Simulation summary

PBEsol run on B2 RbBr finished: volume = 33.4 Å³/atom [observed: RbBr (Fm-3m): volume = 40.65 Å³/atom (diffraction)]
PET-OMAD-S (machine-learned potential) run on GaY2N3 (P-3m1, #164) finished: volume = 12.6 Å³/atom
rigid-ion Morse (force field) run on GeSnO4 (P21/m, #11) (remark: doubtful) finished: volume = 11.7 Å³/atom
PBE run on ScYO3 (P63/mmc, #194) finished: volume = 13.7 Å³/atom
PBE run on Ga3SbPAs (Pm, #6), superlattice with 2/2 periodicity finished: volume = 25.2 Å³/atom
PBEsol run on SrCaFe2O4 (P4/mmm), 2 + 2 superlattice finished: volume = 12.1 Å³/atom
PET-OMat-S (machine-learned potential) run on AlGaInAs3 (Pc, #7), superlattice with 2/2 periodicity finished: volume = 25.5 Å³/atom
LDA run on WSeS (P-3m1), 2 + 2 superlattice finished: volume = 18.3 Å³/atom
LDA run on ScHfN2 (P4/nmm, #129), superlattice with 2/2 periodicity finished: volume = 11.0 Å³/atom
PET-MAD-S 1.6 (machine-learned potential) run on WSiGe (Cmme, #67), superlattice with 2/2 periodicity finished: volume = 14.2 Å³/atom
SevenNet-0 (machine-learned potential) run on InAlAsP (Pmm2) finished: volume = 24.8 Å³/atom
PET-OMat-S (machine-learned potential) run on RbCsSe (P4/mmm, #123), superlattice with 2/2 periodicity finished: volume = 48.0 Å³/atom
SCAN run on Pb2Si2CGe3 (Pmm2, #25) finished: volume = 22.9 Å³/atom
MACE-MPA-0 (machine-learned potential) run on CoIrSi2 (Pmc21, #26) finished: volume = 13.0 Å³/atom
PBEsol run on PbSiSn2 (R3m) finished: volume = 32.1 Å³/atom
r2SCAN run on Mg6SSe5 (Cm, #8) finished: volume = 25.5 Å³/atom